* cubic PbClI [F-43m]: GW (G0W0 from PBE) calculated direct band gap 3.503 eV
* ZrTe2 [P-3m1], on the lattice of RhTe2: r2SCAN+rVV10 density of states within about 0.2 eV of the Fermi energy 0.334 states/eV per atom, average electron speed at the Fermi level 4.629 10⁵ m/s
* Ge2SSe [Pmn21], -0.5% uniaxial strain along [100]: rev-vdW-DF2 longest S bond length in the first coordination shell 2.491 Å, mean transverse strain ε_trans 0.274 %
* B2 TiCo [Pm-3m]: PBE (remark: without LO-TO splitting) highest Γ-point phonon frequency 230 1/cm
* orthorhombic ordered Zr0.5Ti0.5Si [Cmmm]: LDA (VWN) (remark: doubtful) average electron speed at the Fermi level 3.773 10⁵ m/s
* monoclinic WSSe [P2/m]: vdW-DF-C09 calculated bandgap 0.0 eV [experiment: WSSe (P3m1): optical gap = 1.9 eV (film, 1 layer, 0 K, photoluminescence)]
* cubic sodium [Im-3m]: PBE volume 37 Å³ per atom [experiment: volume = 39.49 Å³/atom (293 K, diffraction)]
* monoclinic ordered CdS0.5Se0.5 [Pm], -1% strain applied along the [100] axis: PBEsol electron effective mass 0.08 m₀
* monoclinic GeHf3O8 [C2]: PBEsol density ρ 3.708 g cm⁻³, average nearest-neighbor distance 1.851 Å, length of lattice vector a 8.702 Å, lattice parameter b 8.702 Å, unit-cell parameter c 8.707 Å, conventional unit-cell parameter β 90.00 °
* cubic Sn7C [P-43m], -4.5% (001) biaxial strain: PET-OMat-S (machine-learned potential) softest optical mode frequency at q = 0 (negative if unstable) 22.66 1/cm
* tetragonal ZrCo2Si2 [I4/mmm]: PBEsol (remark: without LO-TO splitting) highest Γ-point phonon frequency 514 1/cm
* monoclinic MoW2Si6 [C2/m], +1.2% strain applied along the [001] axis: BLYP (remark: doubtful) density of states within about 0.2 eV of the Fermi energy 0.084 states/eV per atom